Simulation summary

SbSiTe3 (R-3)
functional: HSE06
calculated E_g^dir: 0.92 eV
calculated band gap in the presence of spin-orbit coupling: 0.66 eV
calculated minimum vertical band gap in the presence of SOC: 0.66 eV
measured: band gap 0.6 eV (powder, optical absorption edge)